Calculated properties

We ran HSE06 on Mn₂CoSn (No. 216) (biaxially strained by +2% in the (111) plane, cell otherwise fixed) (remark: doubtful: the run may have ended in a false, metastable or unconverged electronic or spin state) and found that its magnetic moment is 2.35 μB/atom. In experiments on unstrained Mn2CoSn (F-43m), the saturation moment per atom is 0.745 μB (polycrystal, 5 K, SQUID).
We ran LDA on chalcopyrite AgGaSe2 (I-42d) and found that its calculated band gap is 0.16 eV. Measurements on it find a band gap of 1.7 eV (optical absorption edge).
When LaPd4Zn (Cmmm) is calculated with TM, the formation energy is -0.66 eV/atom.
We ran PBEsol+DMFT on VRuCu2 (P4/mmm) and found that its largest lasting moment of a d shell in the paramagnet is 0.457 μB, its largest instantaneous moment of a d shell is 1.918 μB and its mass enhancement of the quasiparticles is 1.356.